monoclinic CsK2TiF6 (P2_1/c, No. 14) by r²SCAN+U => volume 18.8 Å³/atom
orthorhombic YNi2Al10 (Cmcm, No. 63) by r2SCAN => volume 15.5 Å³/atom
C22H32N4O4 (P-1) by r²SCAN+rVV10 => volume 8.4 Å³/atom
(NO2)PF6 (Cmmm) by r²SCAN+rVV10 => volume 11.3 Å³/atom
CeIr5 (P6/mmm) by r2SCAN => volume 17.3 Å³/atom; vs lab value: volume = 17.43 Å³/atom (diffraction)
hexagonal molybdenum diboride (MoB2) (P6_3/mmc, No. 194) by r2SCAN => volume 9.1 Å³/atom; vs lab value: MoB2 (P6/mmm): volume = 8.36 Å³/atom (diffraction)
Tb3Se4 (I-43d) by r2SCAN => volume 23.4 Å³/atom; vs lab value: volume = 23.60 Å³/atom (diffraction)
tetragonal Sr2Pt4Si3 (I-4m2, No. 119) by r2SCAN => volume 19.5 Å³/atom
rhombohedral Li2RhSi2 (R-3m, No. 166) by r2SCAN => volume 12.4 Å³/atom
orthorhombic Ca12MgCu5 (Immm, No. 71) by r2SCAN => volume 30.3 Å³/atom
triclinic tribarium tungstate (Ba3WO6) (P-1, No. 2) by r2SCAN => volume 17.4 Å³/atom
Ni2Pt6B (Fm-3m) by r2SCAN => volume 14.1 Å³/atom
tetragonal CaCoPN (P4/nmm, No. 129) by r2SCAN => volume 13.2 Å³/atom
hexagonal LaCdTl (P6_3/mmc, No. 194) by r2SCAN => volume 28.3 Å³/atom
tetragonal ordered Ba1.5Sr0.5Zn (P4/mmm, No. 123) by r2SCAN => volume 42.7 Å³/atom
orthorhombic SrYMn2O6 (Pmn2_1, No. 31) by r²SCAN+U => volume 11.2 Å³/atom
trigonal NiRh4Pt7 (P-3m1, No. 164) by r2SCAN => volume 14.5 Å³/atom
tetragonal BaLa5Se8 (I-4, No. 82) by r²SCAN+rVV10 => volume 27.4 Å³/atom
tetragonal Mo10Si5P (I422, No. 97) by r2SCAN => volume 14.1 Å³/atom
orthorhombic YNiGe3 (Cmmm, No. 65) by r2SCAN => volume 17.9 Å³/atom
SrMg2Pd3 (P6/mmm) by r2SCAN => volume 19.9 Å³/atom
orthorhombic La2Ni2Ge (Immm, No. 71) by r2SCAN => volume 20.2 Å³/atom
triclinic C18H30O2 (P-1, No. 2) by r²SCAN+rVV10 => volume 7.8 Å³/atom
monoclinic TlLa(SO3)2 (C2/c, No. 15) by r2SCAN => volume 17.2 Å³/atom